Calculated properties

[DFT (LDA)] InP, (110) surface plane, 4.2 Å film: theoretical band gap E_g = 1.62 eV; vs experiment: bulk InP (cubic (-43m), F-43m): band gap 1.35 eV
[DFT-r2SCAN] cubic CsNbO3: theoretical band gap E_g = 1.69 eV
[DFT-PBE] ordered In0.25Ga0.75N (No. 6): theoretical band gap E_g = 0.84 eV; vs experiment: In0.25Ga0.75N (alloy, wurtzite, P63mc): band gap 2.71 eV (film, spectroscopic ellipsometry)
[WC] alpha-LiGaO2 (R-3m), (11-20) surface, 4.4 Å film: theoretical band gap E_g = 2.04 eV; vs experiment: bulk LiGaO2 (Pna21): band gap 5.6 eV (powder, optical band gap)
[HSE06@PBE] InGa2N3 (No. 36): theoretical band gap E_g = 1.93 eV
[DFT-r2SCAN] TaNbN2 (Imm2), (100) surface, 8.7 Å film: theoretical band gap E_g = 0.00 eV
[DFT-PBE] ordered Sc0.25In0.5Al0.25N, (010)-oriented slab, about 8 Å thick (on the ordered crystal's own axes), with As for the outermost N: theoretical band gap E_g = 1.08 eV
[revPBE] HfWN2 (No. 187), (11-20) surface plane, 8.8 Å film: theoretical band gap E_g = 0.00 eV